Y4Ga2N [I4/mmm] by DFT-PBEsol -> bulk modulus B 78 GPa
cristobalite-type BAsO4 by DD-RSH-CAM with spin-orbit coupling -> theoretical smallest vertical gap relative to the band gap Eg, both from DD-RSH-CAM 0.34 eV
TaCuGa2 [I4/mmm] by DFT-r2SCAN -> theoretical band gap 0.00 eV
Y2CuSb4 [P-4m2], (112) facet by r²SCAN+rVV10 -> work function Φ 4.39 eV
MgAg6Zn6 [Immm] by DFT-r2SCAN -> mean atomic volume 16.2 Å³/atom
CdZnSeS [R3m] by HSE06+D3 -> formation energy per atom -0.79 eV per atom
LaPd3Pt2 [Cmmm], (130) surface by DFT (LDA) -> surface formation energy 1.82 J m-2
Sr8GaAl11O24Se2 [P-4], (110) facet by DFT-r2SCAN (remark: may be polar) -> surface formation energy 1.32 J m-2
In4Se3 [Pnnm], (010) facet by r²SCAN+rVV10 -> ionization potential 5.13 eV
Pd4Au5 [I4/mmm], (301) facet by PET-MAD -> E_ads(H2, molecular) (MLIP energies and geometries) -0.31 eV
YCoAl2 [Cmcm], compare: mixture by LDA against the same mixture relaxed again -> ΔE_LDA vs. competing-phase mixture -17 meV per atom
Y4In2O [P21/m], (010) facet by DFT-r2SCAN -> work function Φ 2.68 eV
Ag7Sn3 [P21/m], compare: elements by DFT-PBEsol -> V0 (PBEsol) 18.69 Å³/atom, PBEsol formation energy -0.022 eV per atom
Mg3BN3 [P63/mmc], interstitial oxygen (O_i) by DFT-r2SCAN -> excess volume of the cell with one added O atom over the pristine cell 5.2 Å³, change in total magnetization of the cell upon insertion of one O atom 1.98 μB
Tl3Cu3Ta2S8 [C2] by DFT-r2SCAN -> magnetic moment 0.00 μB/atom
Ba4In2Te2Se5 [Pnma] by r²SCAN+rVV10 -> crystallographic density Dx 4.72 g/cc, E_hull (compound itself excluded from the hull) 194 meV per atom, cohesive energy 4.05 eV per atom
Hg8Bi [I4/mmm], (110) facet by DFT-r2SCAN (remark: perhaps lowered by a distortion) -> surface formation energy 0.22 J m-2
Zr3SnO8 [P1] by derived from HSE06, and from the study of self-trapping (r²SCAN, with the carrier's self-interaction removed), with any spin-orbit correction -> theoretical separation of the self-trapped hole level from the CBM (any SOC correction included in the gap) 3.36 eV
ordered Mg1.875Hg0.125C [F-43m] by r²SCANh -> formation energy per atom 0.24 eV per atom
La2Al4O9 [Pbam] by r²SCAN+U ΔSCF, scaled to measurement (remark: in a strongly distorted host) -> estimated position of the lowest-energy 4f–5d absorption of trivalent cerium 3.16 eV
Ta3N5 [Cmcm] by DFT-r2SCAN -> formation energy per atom -1.27 eV per atom [experimental value: formation enthalpy = -849.8 kJ/mol (powder, high-temperature oxide melt drop solution calorimetry)]
Fe64RhSi63 [Pm-3m] by DFT-r2SCAN -> maximum magnetic moment on an individual atom 0.69 μB, saturation magnetisation μ_0M_s 0.00 T, abs((N_↑ − N_↓)/(N_↑ + N_↓)) at EF 0.00 %, magnetic energy difference ΔE = E_other − EFM (lowest-energy other order) -6 meV per magnetic atom
ZnNi7B16O32 [C2] by r²SCAN+U -> magnetic moment 0.04 μB/atom
Sc6ZnTe2 [Pnma] by r²SCAN+rVV10 -> formation energy per atom -0.72 eV per atom
BaSiO3 [P212121] by diffusion Monte Carlo on cohesion (with LDA's fixed nodes) -> DMC atomization energy per atom 6.25 eV per atom
TlCuHfSe3 [Pnma] by DFT-HSE06 -> theoretical lowest direct bandgap 1.25 eV, theoretical band-gap energy (incl. SOC) 1.17 eV
TiNiGe [Pnma], (101) facet, spin-paired calculation by DFT-r2SCAN -> work function Φ 4.14 eV
Ba6Pd [Pnma] by DFT-r2SCAN (remark: the magnetic order is undecided) -> maximum magnetic moment on an individual atom 0.03 μB, saturation magnetisation μ_0M_s 0.02 T, abs((N_↑ − N_↓)/(N_↑ + N_↓)) at EF 1 %
Li3Ni4SbO8 [C2/m] by r²SCAN+U -> magnetic moment 0.25 μB/atom
Sc3CdO [Pm-3m], (100) surface by r²SCAN+rVV10 -> surface formation energy 1.58 J m-2
Sb2Se2S [Pnma] by DFT-HSE06 -> theoretical lowest direct bandgap 1.71 eV, theoretical band-gap energy (incl. SOC) 1.49 eV [experimental value: Sb2Se2S (alloy, Pnma): band gap = 1.25 eV (nanostructure, optical absorption)]
Ba2BeP2 [Ibam] by DFT-HSE06 -> theoretical band gap 1.15 eV